DFT results

Q: What does LAK give for fluorite-type platinum dialuminide [#225] (-1% uniaxial strain parallel to [111])?
A: The calculated band gap is 0.00 eV.
When unstrained PtAl2 (Fm-3m) is measured, the band gap is 0 eV (a metal, no gap).

Task: estimate the SG4 result for Cs3Na3As2 [#156].
Answer: calculated band gap 0.00 eV

Q: What does mBJ give for RhSb2 [P21/c]?
A: The calculated band gap is 0.00 eV.

Q: What does WC give for Nb2MoO8 [#35] (-2.4% uniaxial strain parallel to [010])?
A: The calculated band gap is 1.11 eV.

Task: estimate the MN15 result for C28H18N2O2 [#14] (under 3 GPa).
Answer: calculated band gap 2.25 eV
In experiments on C28H18N2O2 (P21/c), the optical gap is 1.7 eV (film, UV-vis absorption edge).

Q: What does DFT-HSE06 give for α-CV2 (under 2.5 GPa)?
A: The calculated band gap is 0.00 eV.
Measurements on VC0.5 (alloy, orthorhombic, Pbcn) at ambient pressure find a band gap of 0 eV (a metal, no gap).

Q: What does DFT-PBEsol give for NiAgCuAl [#47] (+3% isotropic strain within the (001) plane)?
A: The calculated band gap is 0.00 eV.

Q: What does r²SCAN-L give for ReSTe [F-43m] (+3% biaxial strain in the (111) plane, other dimensions held)?
A: The calculated band gap is 0.00 eV.